Computed values

Crystal  Space group  Functional  Remark  Formation energy [eV per atom]  observed
SrAgAl₃Ga₃  P4mm, No. 99  PET-OMAD-S (machine-learned potential)  -  -0.2  -
CoPt  P4/nmm, No. 129  r2SCAN  -  -0.1  CoPt (P4/mmm): formation enthalpy -25 kJ/mol (thermochemical compilation)
ZnWN2  P63/mmc  r2SCAN+SOC  doubtful: it includes the strain energy of another functional's geometry  -0.4  -
In₅GaTeSe₅  Cm, No. 8  PET-MAD-S 1.6+D3(BJ) (machine-learned potential)  -  -0.6  -
Ag₃AsSe₄  Pmn2₁, No. 31  PBEsol  -  0.0  -
ordered InTe₀.₅Se₀.₅  P6₃mc, No. 186  rev-vdW-DF2  -  -0.4  -
Ti₂TaSi₆  C222, No. 21  PBEsol  -  -0.7  -
Mg₄Pd₂Ag₃  P3̄m1, No. 164  r2SCAN  -  -0.4  -
CaLa₂Ag₂Al₇  R3m, No. 160  PET-OMAD-S (machine-learned potential)  -  -0.4  -
In2SnTeO8  Cmmm  r2SCAN  -  -1.6  -
Li₂BeGeSe₄  I4̄, No. 82  PBEsol  -  -0.8  -
Mg₃Y₃RhPd₂  P6̄2m, No. 189  SevenNet-l3i5 (machine-learned potential)  -  -0.7  -
Ge₂Si₇C  Imm2, No. 44  PBEsol  -  0.2  -
L10 AuCu  P4/mmm, No. 123  PBEsol  -  -0.1  formation enthalpy -18 kJ/mol (at 320 K, by liquid tin solution calorimetry)
NaVF₄  P2₁/c, No. 14  PBEsol  -  -2.9  -
V₃WC₄  Fmm2, No. 42  PBEsol  -  -0.1  -
Mg₃Ru  I4/mmm, No. 139  r2SCAN+SOC  doubtful: it includes the strain energy of another functional's geometry  0.0  -
Pd₂Ni₃PtSi₄  Amm2, No. 38  PET-OMat-S (machine-learned potential)  -  -0.5  -
Ti₆Sn₂O  P3̄m1, No. 164  r2SCAN  -  -1.0  -
GeSb₃  R3̄m, No. 166  r2SCAN+SOC  -  0.1  -
Zr₅Te₆  P3̄m1, No. 164  PET-MAD-S 1.6 (machine-learned potential)  -  -1.1  -
ordered CuIn₁.₅Ga₁.₅P₂S₂  I222, No. 23  SOGGA11  -  -0.3  -
Sc₃GeTe₂  Fddd, No. 70  r2SCAN+SOC  doubtful: it includes the strain energy of another functional's geometry  -1.3  -
Mo₂W₂Pd₇Pt  Pmm2, No. 25  PET-OMat-S (machine-learned potential)  -  -0.1  -
MnZrS₃  P2₁/m, No. 11  MACE-MPA-0 (machine-learned potential)  -  -1.1  -
ScSbTe  Pnma, No. 62  optPBE-vdW  -  -0.9  -
Sc₃Ir₂In₃  P6̄2m, No. 189  PET-OMAD-S (machine-learned potential)  -  -0.7  -
SnAs  R3m, No. 160  PET-OMAD-S (machine-learned potential)  doubtful: it includes the strain energy of another functional's geometry  0.0  -
Zr₂Co₂Cu  P4/mbm, No. 127  r2SCAN+rVV10  -  -0.1  -
Hf₄InSn  P4/mcc, No. 124  r2SCAN+SOC  doubtful: it includes the strain energy of another functional's geometry  -0.2  -
Ta₃Nb₄Rh  P4/mmm, No. 123  optB88-vdW  doubtful: it includes the strain energy of another functional's geometry  -0.1  -
RbCaCl₃  P4/mbm, No. 127  r2SCAN  -  -2.6  -